- orthorhombic GdScO3, substitutional Rh impurity at the Gd site (RhGd), 1 of 8 replaced: DFT-PBEsol a 5.694 Å, lattice parameter b 7.892 Å, c-axis lattice parameter 5.414 Å, relative change in mean atomic volume -1.081 %
- Bi2S3O12 in C2/c, As substituting for O (site 1 of 6), 1 in 24: DFT-PBEsol a 17.60 Å, lattice parameter b 6.810 Å, c-axis lattice parameter 8.322 Å, avg. dopant–NN distance 2.259 Å, relative change in mean atomic volume 1.986 %
- tetragonal LaMnSi in P4/nmm: DFT-PBEsol a 3.979 Å, c-axis lattice parameter 7.507 Å, crystal density 6.202 g cm⁻³, ⟨dNN⟩ 2.599 Å, closest atom–atom distance 2.385 Å [experiment: a = 4.181 Å]
- rhombohedral ScAsO3 in R3m: DFT (r2SCAN) a 5.765 Å, c-axis lattice parameter 7.633 Å
- rhombohedral Y2PTe in R-3m: DFT (r2SCAN) a 4.125 Å, c-axis lattice parameter 21.14 Å
- tetragonal Sc2GaAlN4 in I-4, substitutional In impurity at the Al site (InAl), 1 of 4 replaced: DFT (r2SCAN) a 4.725 Å, c-axis lattice parameter 9.241 Å, average distance from the impurity site to the 4 nearest atoms 2.143 Å, relative change in mean atomic volume 2.465 %
- In3Se4 in R-3m, Pt substituting for In (6-fold site), 1 in 12: r2SCAN+rVV10 a 3.994 Å, c-axis lattice parameter 38.46 Å, average distance from the impurity site to the 6 nearest atoms 2.707 Å, relative change in mean atomic volume 0.155 %
- Mg4Pt2InAl in P-6m2, Zn substituting for In, 1 in 4: DFT (r2SCAN) a 4.477 Å, c-axis lattice parameter 8.503 Å, average distance from the impurity site to the 3 nearest atoms 2.506 Å, relative change in mean atomic volume -1.391 %
- hexagonal BeZn2STe2 in P6_3mc: hybrid DFT (HSE06) a 4.053 Å, c-axis lattice parameter 20.00 Å, crystal density 4.986 g cm⁻³, ⟨dNN⟩ 2.379 Å, closest atom–atom distance 2.094 Å
- In8GaSn6 in R-3: DFT-PBEsol a 8.438 Å, c-axis lattice parameter 18.98 Å, crystal density 7.236 g cm⁻³, ⟨dNN⟩ 3.081 Å, closest atom–atom distance 2.979 Å
- tetragonal NaGaGeO4 in I-4: hybrid DFT (HSE06) a 5.092 Å, c-axis lattice parameter 7.845 Å
- trigonal Hf2ZrS4Se2 in P3m1, substitutional I impurity at the Se site (ISe) (next to 3 Hf), 1 of 8 replaced: r2SCAN+D3(BJ) a 3.680 Å, c-axis lattice parameter 18.14 Å, average distance from the impurity site to the 3 nearest atoms 2.937 Å, relative change in mean atomic volume 0.952 %